Simulation summary

With r²SCAN, we obtain for orthorhombic HfGe in Cmcm, no. 63 an equilibrium crystal shape (ECS) elongation of 1.01, an ECS flatness of 1.02, an area fraction of the dominant facet family in the Wulff shape of 74 %, a weighted surface energy of the Wulff shape of 1.113 J m-2, a formation energy ΔE$_f$ for a 5 nm crystallite of -0.495 eV/atom and an ECS sphericity of 0.86.
With r²SCAN+rVV10, we obtain for tetragonal Y$_3$Sn$_6$N$_{11}$ in P4bm, no. 100 an E$_f$ of -0.30 eV/atom.
With the study of adsorption in HSE06 (starting from r²SCAN's structures), we obtain for the (1 0 0) facet of orthorhombic Hg$_2$BeTe$_3$ in Cmc2$_1$, no. 36 a HSE06 adsorption energy of S of 0.98 eV.
With r²SCAN, we obtain for tetragonal Mn$_{12}$Ge$_5$ in I4/m, no. 87 a total magnetic moment per atom of 0.00 μ_B/atom.
With r²SCAN, we obtain for the (1 1 $\bar{1}$) facet of monoclinic CuHg$_2$GaS$_4$ in Cm, no. 8 a surface energy per unit area of 0.25 J m-2.
With an estimate of Ce³⁺'s light (PBEsol ΔSCF and a learned potential's force constants), we obtain for Sr2H2Te in I4/mmm an estimated ΔE$_{Stokes}$(Ce³⁺) of 0.43 eV and an est. emission FWHM per band (Ce³⁺ doublet, 300 K) of 323 meV.
Calculations on the (111) surface of FeIr3 in Pm-3m with RPBE yield an E$_{ad}$ of H using RPBE of -0.34 eV, an E$_{ad}$ of S using RPBE of -2.008 eV and a hydrogen adsorption energy minus sulfur adsorption energy calculated with the RPBE functional of 1.66 eV.
Calculations on trigonal ZnGa$_{36}$N$_{36}$ in P3m1, no. 156 (no spin) with r²SCAN yield an E$_f$ of -0.55 eV/atom.